First-principles data

C1 Ge1 Si14 in P$\bar{4}$2m by PBEsol => crystal density 2.657 g/cm^3, mean nearest-neighbour distance 2.221 Å, unit cell dimension a 5.312 Å, c-axis lattice parameter 10.58 Å, average of the 4 shortest interatomic distances from the C site 1.988 Å
Li2 Si1 in R$\bar{3}$m, ε_[0001] = -3%, uniaxial by PBE+D2 => N(E) within ~0.2 eV of E$_{F}$ 0.195 states/eV per atom
TiO2 in P3221, +0.75% biaxial strain in the (0001) plane by rigid-ion Morse (force field) => volume per atom 19 Å³/atom [lab value: unstrained TiO2 (P42/mnm): volume 10.41 Å³/atom (diffraction)]
h-magnesia by rigid-ion Morse (force field) => structural energy difference relative to the R$\bar{3}$m form 40.44 meV atom⁻¹
Ta2WMo2C5 in P3m1 by TPSS (remark: doubtful: it includes the strain energy of another functional's geometry) => ΔE$_{f}$ -0.2 eV per atom
Nb2V2CN3 in Imm2, -3% uniaxial strain along [001] by r2SCAN => unit cell dimension a 2.924 Å, b 11.06 Å, c-axis lattice parameter 4.818 Å, crystal density 7.285 g/cm^3, mean nearest-neighbour distance 2.096 Å, min. Nb–1NN distance 2.105 Å
Sn7Si in P3m1, -0.75% biaxial strain in the (0001) plane by GFN1-xTB (tight binding) => volume per atom 32 Å³/atom
Cr3 Fe3 Na4 O12 in F222 by PBE+U => net spin moment 1.0 μ_B/atom
F2 H1 Sb1 in P4/mmm by LDA => ΔE$_{f}$ -1.4 eV per atom
Co1 Fe6 Pd1 in Amm2 by r2SCAN => N(E) within ~0.2 eV of E$_{F}$ 0.415 states/eV per atom, spin polarisation in the vicinity of the Fermi level -38.61 %, largest on-site spin moment 2.968 Bohr magnetons
zirconium oxide (ZrO$_{2}$) in P4$_{2}$/nmc, -2.4% isotropic strain within the (001) plane by GW (G0W0 from PBE) => computed band gap 5.7 eV [lab value: unstrained ZrO2 (tetragonal, P42/nmc): band gap 5.8 eV]
Hf1 O4 S4 V3 in Cmmm, lattice fixed to that of HfW$_{3}$S$_{4}$O$_{4}$ by PBE => mean nearest-neighbour distance 2.140 Å, average distance from the V site to the atoms in its nearest-neighbour shell 2.033 Å
B2 Hg1 O6 Zr1 in R$\bar{3}$ by MACE-MPA-0 (machine-learned potential) => c$_{44}$ 12.30 GPa, Poisson's ratio (Voigt–Reuss–Hill average) 0.387, longitudinal wave velocity of the polycrystalline aggregate 5.072 km s⁻¹, transverse sound velocity v$_{t}$ of the polycrystalline aggregate 2.178 km s⁻¹, elastic Debye temperature θ$_{D}$ 321.3 K
Au2 Eu1 Sn1 in Fm$\bar{3}$m by PBEsol (remark: doubtful) => N(E) within ~0.2 eV of E$_{F}$ 1.045 states/eV per atom, spin polarisation in the vicinity of the Fermi level 65.88 %
YScN2 in P4/mmm, -0.8% uniaxial strain along [110] by PBE => lowest optical phonon frequency at Γ (imaginary shown as negative) -174.2 cm⁻¹
B2NP in P-6m2 by GFN1-xTB (tight binding) (remark: doubtful: it relaxed to a cell whose proportions differ from the given one's by over 8%) => c$_{44}$ 4.22 GPa, Poisson's ratio (Voigt–Reuss–Hill average) 0.420